Simulation summary

Q: What does r2SCAN meta-GGA give for La2Pd2Si3 (space group Cmcm, No. 63)?
A: The average interband dielectric loss factor ε″ over the 800–2500 nm band is 28.

Experiment gives K2PdCl4 (P4/mmm) an optical gap of 1.83 eV (single crystal, 8 K, optical absorption).
Task: estimate the HSE06 hybrid DFT result for K2PdCl4 (space group P4/mmm, No. 123).
Answer: calculated min. direct gap 3.12 eV and calculated E_g (with SOC) 3.05 eV

Task: estimate the r2SCAN meta-GGA result for Ba2PdCu3Sn4 (space group P-4m2).
Answer: L* (CIELAB colour) 75, a* (CIELAB colour) 11, CIE b* 9 and CIELAB chroma 15

Task: estimate the r2SCAN meta-GGA result for Sr3Co4Ge4 (space group I-43m, No. 217).
Answer: modulus of elasticity in shear 48.4 GPa, tensile modulus 119 GPa, Poisson's ratio σ 0.23, ρ_calc 6.22 g/cm^3, bulk modulus B 72.9 GPa and Ranganathan–Ostoja-Starzewski anisotropy index 0.15